Computed values

Measurements on K3BiTe3 (P213) find a volume of 39.82 Å³/atom (diffraction). According to r²SCAN+rVV10, K3BiTe3 (space group P213) has a volume of 38.7 Å³ per atom.

According to r2SCAN meta-GGA, Am(OH)$_3$ (space group P6$_3$/m, hexagonal) has a volume of 9.5 Å³ per atom.

At the r2SCAN meta-GGA level, La$_6$MgGa (space group I4/mmm, tetragonal) shows a volume of 33.8 Å³ per atom.

According to r2SCAN meta-GGA, MnAu2Zn2 (space group C2/m) has a volume of 15.6 Å³ per atom.

When C12H4O2S5 (P-1) is measured, the volume is 13.10 Å³/atom (100 K, diffraction). At the r²SCAN+rVV10 level, C$_{12}$H$_4$O$_2$S$_5$ (space group P$\bar{1}$, triclinic) shows a volume of 12.7 Å³ per atom.

In the lab, Fe3S4 (R-3m) shows a volume of 17.13 Å³/atom (diffraction). At the r2SCAN meta-GGA level, Fe$_3$S$_4$ (space group P$\bar{1}$, triclinic) shows a volume of 18.1 Å³ per atom.

At the r2SCAN meta-GGA level, Ca4Pd3 (space group C2/c) shows a volume of 25.5 Å³ per atom.

At the r²SCAN+U level, MgCoO$_3$ (space group Pnma, orthorhombic) shows a volume of 8.8 Å³ per atom.